Computed values

- Sr3Cr2O8 [R-3m]: RPBE calculated band gap 0.00 eV
- wolframite-type iron tungstate: HSE06 calculated band gap 2.39 eV
- HoIr [No. 221]: RPBE atomic volume 20.3 Å³ per atom; vs expt.: volume 19.36 Å³/atom (diffraction)
- Na2CdGe2Se6 [No. 9], r2SCAN+rVV10 optimized structure: CAM-B3LYP calculated band gap 4.99 eV
- rocksalt titanium carbide: r2SCAN+D4 a-axis lattice constant 4.318 angstrom; vs expt.: a = 4.32 Å
- zinc-blende InAs [F-43m]: revPBE isotropic modulus of rigidity 24.7 GPa, isotropic modulus of elasticity E 62.7 GPa, isotropic Poisson's ratio 0.267, second-order elastic constant C11 66.7 GPa, second-order elastic constant C12 33.8 GPa, second-order elastic constant C13 33.8 GPa; vs expt.: shear modulus 28 GPa, Young's modulus 76 GPa (polycrystal), Poisson's ratio 0.3, C11 83.3 GPa (cubic, 298 K), C12 45.3 GPa (single crystal, 300 K)
- B2 CuZn: revPBE+D3 formation energy -0.10 eV atom⁻¹; vs expt.: formation enthalpy -23.9 kJ/mol
- L12 HfRh3: r2SCAN0 formation energy -0.99 eV atom⁻¹